Simulation summary

According to r2SCAN, Ir2CuZn8 (space group Immm, no. 71) has a states at the Fermi level per eV per atom of its element (Ir 5d) of 0.47, a states at the Fermi level per eV per atom of its element (Cu 3d) of 0.088 and a states at the Fermi level per eV per atom of its element (Zn 3d) of 0.010.
According to r2SCAN, YSc2Se3 (space group Immm, no. 71) has a colour CIELAB (L*) of 72, a colour CIELAB (a*) of 4, a colour CIELAB (b*) of 49 and a colour CIELAB (C*) of 49.
According to r2SCAN, CaThB8 (space group Cmmm, no. 65) has a states at the Fermi level per eV per atom of its element (Ca 3d) of 0.20, a states at the Fermi level per eV per atom of its element (Th 6d) of 0.32, a states at the Fermi level per eV per atom of its element (Th 5f) of 0.23 and a states at the Fermi level per eV per atom of its element (B 2p) of 0.095.
Measurements on GdScS3 (Pnma) find a band gap of 2.1 eV (optical band gap). According to HSE06, GdScS3 (space group Pnma, no. 62) has a calculated band gap of 2.8 eV.
According to r2SCAN, Y6P5Br (space group C2/m) has a states at the Fermi level per eV per atom of its element (Y 4d) of 0.45, a states at the Fermi level per eV per atom of its element (P 3p) of 0.065 and a states at the Fermi level per eV per atom of its element (Br 4p) of 0.047.
According to r2SCAN, Ru2Al9 (space group P21/c) (remark: metallic, and in good metals electrons carry most of the heat) has a bulk over shear modulus of 2.08, a longitudinal sound speed of 6.34 km/s, a transverse sound speed of 3.44 km/s, a mean sound speed of 3.83 km/s, a Debye temperature of 451 K and a minimum lattice thermal conductivity of 1.1 W/(m K).
At the r2SCAN level, MnCoSi2 (space group P4/mmm, no. 123) shows a shear modulus of 127 GPa, a Young's modulus of 327 GPa, a Poisson ratio of 0.28, a density of 6.82 g/cm³, a hydrostatic bulk modulus of 253 GPa and a universal anisotropy index of 0.17.
According to r2SCAN+rVV10, Zr3SbS8 (space group R-3m, no. 166) has an electrons per atom (filled shells, Zr 4d) of 2.6, an electrons per atom (filled shells, Sb 5s) of 1.6, a band centre from the Fermi level (filled shells, Sb 5s) of -9.44 eV, an electrons per atom (filled shells, Sb 5p) of 2.3, an electrons per atom (filled shells, S 3p) of 4.6 and a band centre from the Fermi level (filled shells, S 3p) of -2.78 eV.